Simulation summary

formula; space group; system; method; remark; highest Γ-point phonon frequency [cm-1]; measured
BiIn; P4/nmm, tetragonal; -; DFT (PBEsol); without LO-TO splitting; 117; -
Ga5InP3Sb3; P3m1, trigonal; -; GAM; "doubtful: differences from other cells or methods may come from unequal k-meshes, smearings or other settings; without LO-TO splitting"; 339; -
PdSb2; Fm-3m; -; DFT (r2SCAN); without LO-TO splitting; 115; -
Sn5Pb2Si3; R3m; on the lattice of Sn5Ge2Si3; PET-OMAD-S (machine-learned potential); without LO-TO splitting; 393; -
C6N4; P2_1/c, monoclinic; 2 GPa; PET-OMat-S+D3(BJ) (machine-learned potential); without LO-TO splitting; 2296; -
Sc3CuO; Pm-3m; -; DFT (LDA); without LO-TO splitting; 554; -
AlBa2; I4/mmm, tetragonal; -; DFT (LDA); "doubtful: it relaxed to a cell whose proportions differ from the given one's by over 8%; without LO-TO splitting"; 179; -
AuSr2Sb; Amm2, orthorhombic; -; DFT (PBEsol); without LO-TO splitting; 138; -
AuLaOS; Cmme, orthorhombic; -; DFT (r2SCAN); without LO-TO splitting; 448; -
Co4Cs2Se3S; Amm2, orthorhombic; -; SevenNet-l3i5 (machine-learned potential); without LO-TO splitting; 297; -
MoTaSe2Te2; P3m1, trigonal; -; rVV10; without LO-TO splitting; 292; -
TiMgO3; Cmcm, orthorhombic; cell parameters taken from MgSiO3; DFT (r2SCAN); without LO-TO splitting; 902; unstrained TiMgO3 (R-3): highest zone-centre phonon 714 cm⁻¹ (powder, 293 K, Raman spectroscopy)
Ge2STe; Cm; -; SevenNet-l3i5 (machine-learned potential); "doubtful: it relaxed to a cell whose proportions differ from the given one's by over 8%; without LO-TO splitting"; 213; -
Cu3Au-type Ir3Ta; -; 4 GPa; DFT (LDA); without LO-TO splitting; 186; -
Pb6SSe5; C2/m, monoclinic; biaxially strained by -0.5% in the (100) plane; PET-OMat-S (machine-learned potential); without LO-TO splitting; 160; -
Sr2MgCrO6; I4/m; -; DFT (r2SCAN); without LO-TO splitting; 790; -